DFT results

| Formula | Symmetry | Case | Functional | Result | lab value |
|---|---|---|---|---|---|
| tetragonal WMoO<sub>5</sub> | I4mm, tetragonal | - | CHGNet 0.3.0 (machine-learned potential) | volume 18.5 Å³/atom | - |
| tetragonal Pb<sub>5</sub>STe<sub>4</sub> | I4/mmm, tetragonal | under 1.5 GPa pressure | HSEsol | calculated smallest direct gap 0.532 eV | - |
| CuO | - | sheet | DFT (r2SCAN) | density of states within about 0.4 eV of the Fermi level 0.423 states/eV per atom | - |
| In2GaSb3 | Cm | - | PBE+D3 | volume 33.7 Å³/atom | - |
| tetragonal GeInSbSe<sub>4</sub> | I-4m2, tetragonal | - | PET-OMAD-S (machine-learned potential) | formation energy -0.24 eV/atom | - |
| VPb3 | Pm-3n | - | DFT-PBEsol | calculated band gap 0.00 eV | - |
| AgGaTe2 | Fdd2 | - | PET-OMat-S (machine-learned potential) | volume 31.7 Å³/atom | AgGaTe2 (I-42d): volume 29.51 Å³/atom (diffraction) |
| tetragonal Ba<sub>2</sub>SbNbO<sub>6</sub> | P4/mmm, tetragonal | - | MACE-MPA-0 (machine-learned potential) | volume 15.5 Å³/atom | - |